First-principles data

## Ba2SiSb4 [Cm, no. 8]
HSE06 results
calculated band gap: 0.0 eV

## HgBeTe2 [Pna2_1, no. 33], start: r²SCAN
GW (G0W0 from r2SCAN) results
calculated band gap: 2.2 eV

## Mg16Cr3S19 [R3, no. 146]
HSE06 results
calculated band gap: 1.7 eV

## PbLaBi3Si3O13 [P6_3, no. 173]
HSE06 results
calculated band gap: 5.1 eV

## RbTlO2 [I-42d]
HSE06 results
calculated band gap: 1.7 eV

## zero-dimensional perovskite Cs4SnBr6, start: r²SCAN
GW (G0W0 from r2SCAN) results
calculated band gap: 5.5 eV

## Ag2ZnSnS4 [Pmn21]
HSE06 results
calculated band gap: 1.5 eV

## PtGe2O5 [Pnma, no. 62]
HSE06 results
calculated band gap: 2.7 eV

## α-LiMgP
r2SCAN results
calculated band gap: 1.9 eV
observed: band gap 2.3 eV (cubic MgAgAs type (C1b, half-Heusler), powder, 300 K, UV-Vis diffuse reflectance)

## Tl2TiWO6 [Imma]
HSE06 results
calculated band gap: 0.4 eV

## CuAl3SiAs4Se [P1]
HSE06 results
calculated band gap: 1.8 eV

## HgAl2GeSb4 [I-42m]
HSE06 results
calculated band gap: 0.7 eV

## CaGe3Se4 [R3, no. 146]
HSE06 results
calculated band gap: 1.6 eV

## MgAl4SiP6 [P-42_1m, no. 113]
r2SCAN results
calculated band gap: 1.8 eV

## Li5Nb5Rh5Tl2In3 [C2, no. 5]
HSE06 results
calculated band gap: 1.2 eV

## WS2 [P31m, no. 157]
HSE06 results
calculated band gap: 1.1 eV
observed: WS2 (phase not stated): band gap 1.4 eV (n-type, approximate value)